Benchmark for Re2Sb4O13 (P-1)

Volume. Calculations give 15.55 Å³/atom with r2SCAN+rVV10. In the lab it is 15.76 Å³/atom (295 K, diffraction).